## Sr2MnNbO6 (space group I4/mmm)
r²SCAN results
calculated E_gap: 0.00 eV

## SrPbSiO3(SeO3) (space group Cm)
HSE results
calculated Eg (direct): 5.02 eV

## Ag2FeGeSe4 (space group I-42m)
r²SCAN results
crystallographic density Dx: 5.54 g/cm3
energy relative to competing phases: 26 meV atom⁻¹
cohesive energy (E_coh): 3.31 eV atom⁻¹

## chalcopyrite CdGeP2 (space group I-42d), start: HSE06
G0W0 from HSE06 results
lowest direct QP gap from one-shot GW starting from HSE06: 1.84 eV
difference between the lowest direct and fundamental band gaps (E_dir − Eg) from G₀W₀ on top of HSE06: 0.00 eV
measured: band gap 1.7 eV (single crystal, absorption edge and electroreflectance)

## MgPt2Bi (space group Fm-3m)
r²SCAN results
shear modulus G: 15 GPa
Young modulus: 45 GPa

## Os2WMo2Cl15 (space group R32)
r2SCAN+U+rVV10 results
atomic volume: 24.1 A^3/atom

## SiPNCl6 (space group P1)
r2SCAN+D4 results
formation enthalpy: -1.10 eV atom⁻¹

## USb2O6 (space group C2/m)
HISS results
calculated HISS band gap: 3.31 eV
calculated excess of the smallest direct bandgap over the fundamental bandgap at the HISS level: 0.00 eV

## Pb2Mg5Se7 (space group R-3m)
HSE results
calculated E_gap: 1.66 eV

## MgV4O5 (space group R3m)
r2SCAN+U results
crystallographic density Dx: 5.16 g/cm3
energy relative to competing phases: 50 meV atom⁻¹

## TlPbXeF3 (space group P4/nmm)
r2SCAN+rVV10 results
crystallographic density Dx: 6.46 g/cm3
energy relative to competing phases: 25 meV atom⁻¹
cohesive energy (E_coh): 3.28 eV atom⁻¹

## CaFe3Co2 (space group P6/mmm)
r²SCAN results
largest atomic magnetic moment: 2.91 μB
Js: 1.51 T
absolute DOS spin polarization at EF: 56 %
lowest energy among non-FM spin configurations, referenced to FM: 113.4 meV per magnetic atom

## Cs2PbMnF6 (space group P63/mmc)
r2SCAN+U results
atomic volume: 20.1 A^3/atom

## defect chalcopyrite HgIn2Te4 (space group I-4)
GGA-PBE results
calculated E_gap: 0.54 eV
measured: band gap 0.86 eV (defect chalcopyrite, 298 K, structure assignment uncertain)

## ε-CoSi, treated as non-magnetic
r²SCAN results
calculated E_gap: 0.00 eV

## K2MnCl4 (space group Cmce)
r2SCAN+U+rVV10 results
calculated Eg (direct): 4.69 eV

## NaNbO3 (space group I4/mcm)
r²SCAN results
net magnetization: 0.00 μB/atom

## PtGeTe3 (space group R3m)
r2SCAN+rVV10 results
formation enthalpy: -0.27 eV atom⁻¹

## ThZrI8 (space group I-4)
r2SCAN+rVV10 results
formation enthalpy: -1.15 eV atom⁻¹

## ScVSi (space group P4/nmm)
GGA-PBE results
largest atomic magnetic moment: 0.16 μB
Js: 0.10 T
absolute DOS spin polarization at EF: 8 %
lowest energy among non-FM spin configurations, referenced to FM: 11.6 meV per magnetic atom

## CaFeOSe (space group Cmc21)
r²SCAN results
maximum altermagnetic spin splitting: 0.10 eV
avg. altermagnetic splitting ΔE_avg: 0.008 eV
altermagnetic (AM) stabilisation energy ΔE = min(E_non-AM) − min(EAM): 1.4 meV per magnetic atom

## MgPdTe (space group F-43m)
r2SCAN+rVV10 results
formation enthalpy: -0.73 eV atom⁻¹

## MnNbI6 (space group P312)
r2SCAN+U+rVV10 results
formation enthalpy: -0.65 eV atom⁻¹

## LiNiO2 (space group C2/m)
r2SCAN+U results
formation enthalpy: -1.48 eV atom⁻¹
measured: LiNiO2 (R-3m): formation enthalpy -593.2 kJ/mol, or -1.537 eV/atom (powder, 298 K, high-temperature oxide melt drop solution calorimetry)

## WS2 (space group Pma2)
GGA-PBE results
net magnetization: 0.00 μB/atom

## CaPd3Ti4O12 (space group Im-3)
r²SCAN results
net magnetization: 0.00 μB/atom

## NaTl4O2I (space group I4/mcm)
r2SCAN+rVV10 results
formation enthalpy: -0.67 eV atom⁻¹

## LuPt2Cu (space group Fm-3m)
GGA-PBE results
formation enthalpy: -0.70 eV atom⁻¹

## Zr6Ni7Be16 (space group Fm-3m)
r²SCAN results
net magnetization: 0.00 μB/atom

## CsHg2GaF6 (space group I-4)
HSE results
calculated E_gap: 4.36 eV

## NiBeP (space group Pnma)
r²SCAN results
incompressibility: 151 GPa

## Gd2Ir3Pt (space group R-3m)
r²SCAN results
largest atomic magnetic moment: 7.12 μB
Js: 1.51 T
absolute DOS spin polarization at EF: 10 %
lowest energy among non-FM spin configurations, referenced to FM: 15 meV per magnetic atom